First-principles data

Within r²SCAN, ordered Ge1.5Si0.5SF3 (#157) is found to have a crystal density of 3.54 g cm⁻³, an energy relative to competing phases of 137 meV/atom and a crystal binding energy relative to isolated atoms of 4.21 eV atom⁻¹. CsSbS2 (#15) was studied in r²SCAN, where its V/N equals 37.2 Å³ per atom. In the lab, CsSbS2 (P21/c) shows a volume of 32.64 Å³/atom (diffraction).